half-Heusler ScPdBi (F-43m): theory against experiment

### Lattice constant a
| source | value | notes |
|---|---|---|
| r2SCAN | 6.469 Å | calculated |
| expt. | 6.43 Å | half-Heusler (MgAgAs type), single crystal, X-ray diffraction |
| expt. | 6.427 Å | powder X-ray diffraction |